Simulation summary

| formula | space group | case | measured | functional | result |
|---|---|---|---|---|---|
| tetragonal ordered Mg₀.₆Hg₀.₄Se | I4̄m2, #119 | - | - | hybrid DFT (HSE06) | heat of formation -0.97 eV/atom |
| CaFe2As2 | I4/mmm | - | - | r2SCAN+DMFT at 600 K with no U on the anions and a fixed double counting | T_vis of a 10 nm metal film from DMFT 43 %; E_g from paramagnetic DMFT optics 0.0 eV; optical spectral weight ratio SW_DMFT/SW_band (0.5 eV cutoff) 98 %; absorption coefficient at a wavelength of 5000 nm from dynamical mean-field theory 17.5 per μm; DMFT-calculated reflectivity R at λ = 5000 nm 75 %; DMFT solar absorptance of a flat surface 51 % |
| Sr6ZrO8 | Fm-3m | - | - | DFT (r2SCAN) | heat of formation -3.17 eV/atom |
| H-phase AlTi₂C | - | (202̄1) slab | - | DFT (r2SCAN) | γ_surf 2.19 J/m2 |
| orthorhombic AlBa₂Ge₂ | Ibam, #72 | - | - | DFT (r2SCAN) | K_0 34 GPa |
| rhombohedral CuRb₃Se₂ | R3̄c, #167 | - | - | HSE06 with spin-orbit coupling | n-side electron DOS mass 0.37 m0; calculated minimum direct gap minus fundamental gap 0.00 eV |
| Zn3CoFe8O16 | Cm | gap: own, wavelength: 589, thickness: 50 | - | r2SCAN+U | calculated absorption onset relative to the band gap 0.61 eV; calculated Kane parameter E_p for the transition across the lowest direct bandgap 0.00 eV; refractive index at a wavelength of 589 nm 2.57; birefringence at 589 nm 0.076 |
| hexagonal indium monotelluride (InTe) | P6₃/mmc, #194 | - | InTe (I4/mcm): formation enthalpy = -71.2 kJ/mol, or -0.369 eV/atom (298.15 K, direct synthesis in a calorimetric bomb) | optB86b-vdW | heat of formation -0.28 eV/atom |
| tetragonal Mo₂VTi₂ | I4mm, #107 | - | - | DFT (r2SCAN) | theoretical density 7.24 g/cm^3; cohesion energy 5.10 eV/atom; Fermi-level density of states 1.186 per eV per atom |
| SrTeO3 | P21/c | - | - | hybrid DFT (HSE06) | heat of formation -1.95 eV/atom |
| trigonal Mn₂PbO₆ | P3̄1m, #162 | - | - | DFT (r2SCAN) | magnetization M 0.00 μB per atom |
| tetragonal Au₂BaS₂ | I4₁/amd, #141 | - | - | hybrid DFT (HSE06) | magnetization M 0.00 μB per atom |